HSE06 with spin-orbit coupling run on NaSc(SeO₃)₂ (space group Pnma), based on the r2SCAN crystal structure finished: calculated lowest direct bandgap = 5.43 eV [expt.: optical gap 5.5 eV (298 K, UV-vis diffuse reflectance)]